First-principles data

[PBEsol] Rb2AgInCl6 double perovskite [Fm-3m, no. 225]: calculated smallest direct gap = 0.757 eV
[PW91] γ-InSe, uniaxial strain ε = +2% along [0001]: calculated smallest direct gap = 0.411 eV [experiment: unstrained InSe (rhombohedral, R3m): smallest direct gap = 1.35 eV]
[HSE03] monoclinic Si2GeN4 [P21/m, no. 11]: calculated smallest direct gap = 5.137 eV
[LDA] Pb2ZrTiO6 [Pmm2], +2.25% biaxial strain in the (010) plane: calculated smallest direct gap = 2.200 eV
[r2SCAN] orthorhombic Pb3HfZr2O9 [Cmmm, no. 65], with the lattice vectors of Pb3HfTi2O9: calculated smallest direct gap = 2.916 eV
[PBE0@PBE] tetragonal Mg2ZrSnO6 [I4/m, no. 87]: calculated smallest direct gap = 4.522 eV
[rSCAN] cubic NaLaTi2O6 [Fm-3m, no. 225]: calculated smallest direct gap = 2.211 eV
[HSE06@PBE] Ba2LaTaO6 [R-3], -0.75% uniaxial strain along [0001]: calculated smallest direct gap = 5.510 eV
[LDA] trigonal Y2AlN3 [P-3m1, no. 164], at 8 GPa: calculated smallest direct gap = 1.260 eV
[PBE+D3(BJ)] monoclinic Li2MgGeO4 [C2/m, no. 12]: calculated smallest direct gap = 3.266 eV [experiment: Li2MgGeO4 (orthorhombic Pmn2_1, Pmn21): band gap = 5.47 eV (powder, 300 K, diffuse reflectance spectroscopy)]
[HSE06@PBE] monoclinic Al6Ga2P7N [Cm, no. 8], +4.5% [001]/[010] shear strain: calculated smallest direct gap = 1.312 eV
[HSE06@PBE] CaCN2 [R-3m]: calculated smallest direct gap = 5.531 eV
[PBE0] Cu2AlGaS4 [I-4]: calculated smallest direct gap = 3.095 eV
[r2SCAN] rhombohedral GaB4P4As [R3m, no. 160] (remark: doubtful: the gap is so narrow that the bands may be crossed or inverted): calculated smallest direct gap = 1.539 eV
[HSEsol] trigonal TiO2 [P3221, no. 154]: calculated smallest direct gap = 5.133 eV [experiment: TiO2 (anatase, I41/amd): smallest direct gap = 3.5 eV]
[r2SCAN] monoclinic ordered Li2CdSn0.5Ge0.5S4 [Pm, no. 6], at 1 GPa: calculated smallest direct gap = 2.668 eV
[HSE06] Cd2SeTe [P3m1]: calculated smallest direct gap = 0.693 eV
[HSE06@PBE] wurtzite BeTe, (0001)-plane biaxial strain: -1.2%: calculated smallest direct gap = 3.652 eV [experiment: unstrained BeTe (F-43m): smallest direct gap = 4.1 eV (298 K)]
[rev-vdW-DF2] monoclinic ordered Hf0.75Zr0.25S2 [C2/m, no. 12], uniaxially strained by +3% along [001], zero transverse strain: calculated smallest direct gap = 0.915 eV
[rev-vdW-DF2] monoclinic CaSn3O4 [Cm, no. 8], at 2 GPa: calculated smallest direct gap = 1.173 eV
[PBE0@PBE] cubic ZnTe [F-43m, no. 216], uniaxial strain ε = -1.5% along [110]: calculated smallest direct gap = 2.619 eV [experiment: unstrained ZnTe (cubic, F-43m): band gap = 2.26 eV (300 K)]
[HSE06] InF3 [R-3c], started as R32: calculated smallest direct gap = 6.451 eV [experiment: band gap = 8.2 eV]
[PBE] cubic BaTi2SnO6 [Fm-3m, no. 225]: calculated smallest direct gap = 1.601 eV
[PBE] Cd4S3Se [R3m], -1% biaxial strain in the (0001) plane: calculated smallest direct gap = 0.617 eV
[PBE0] triclinic La4LuSc3O12 [P-1, no. 2]: calculated smallest direct gap = 6.616 eV
[r2SCAN] trigonal ordered Cd0.5Zn0.5Te [P3m1, no. 156], (0001)-plane biaxial strain: -1%: calculated smallest direct gap = 1.224 eV
[r2SCAN+D4] Al5P3As2 [R3m], on the lattice of Ga5P3As2: calculated smallest direct gap = 2.722 eV
[GW (G0W0 from PBE)] hexagonal ordered In0.5Ga0.5S [P63mc, no. 186]: calculated smallest direct gap = 1.910 eV
[B3LYP] trigonal HgSiNAs [P3m1, no. 156]: calculated smallest direct gap = 0.774 eV
[PBEsol] tetragonal ordered Ba0.5Sr0.5ZrO3 [P4/mmm, no. 123], (001)-plane biaxial strain: +1%: calculated smallest direct gap = 3.374 eV
[HSEsol] Sn4S5Se3, sheet, +1% uniaxial strain in its plane, at right angles to a shortest lattice vector, other dimensions held: calculated smallest direct gap = 1.742 eV
[r2SCAN+rVV10] hexagonal BN, at 2 GPa: calculated smallest direct gap = 3.958 eV [experiment: BN (hexagonal (layered), P63/mmc): smallest direct gap = 6.42 eV (film, 300 K, photocurrent excitation spectroscopy)]